* SrTaIr (P4/nmm): DFT-PBEsol V/N 24.9 Å³/atom
* Hf2Zr4Sn2Ge (Amm2): SevenNet-0 (machine-learned potential) V/N 22.2 Å³/atom
* Zr12AlGaO2 (R-3): SevenNet-0 (machine-learned potential) V/N 20.0 Å³/atom
* ZrRhAs (F-43m): DFT-PBEsol V/N 18.3 Å³/atom
* Al3Ga3As2Sb4 (C222): SevenNet-l3i5 (machine-learned potential) V/N 22.5 Å³/atom
* WAlN2 (P3m1): DFT-PBEsol V/N 11.1 Å³/atom
* dicalcium stannate (Ca2SnO4) (I4/mmm): DFT (r2SCAN) V/N 13.8 Å³/atom [observed: Ca2SnO4 (Pbam): volume = 13.02 Å³/atom (diffraction)]
* Y4CoCuS2 (Pm): DFT-PBEsol V/N 20.3 Å³/atom
* Cr12Sn3Si (Fm-3): MACE-MPA-0 (machine-learned potential) V/N 13.1 Å³/atom
* CuHgCo2S4 (P2/m): DFT (r2SCAN) V/N 17.1 Å³/atom
* Gd2Co2B3C (P1): DFT-PBEsol V/N 12.9 Å³/atom
* TiVCrMn (F-43m): DFT-PBEsol V/N 12.3 Å³/atom
* MnPt8 (I4/mmm): DFT-PBEsol V/N 14.8 Å³/atom
* potassium metatantalate (KTaO3) (Pm-3m): PBE0 V/N 12.7 Å³/atom [observed: volume = 12.69 Å³/atom (298 K, diffraction)]
* Hf2VSe6 (R-3): DFT (LDA) V/N 21.4 Å³/atom
* ScIrCoGa (F-43m): DFT-PBEsol V/N 13.9 Å³/atom